When NdCsTe₂ (space group R-3m) is calculated with the Hubbard-I limit (on PBEsol, with multiplets scaled to measurement), the f-ion valence in the Hubbard-I approximation is 3 and the VB → f electron transfer energy in the Hubbard-I limit is 2.7 eV.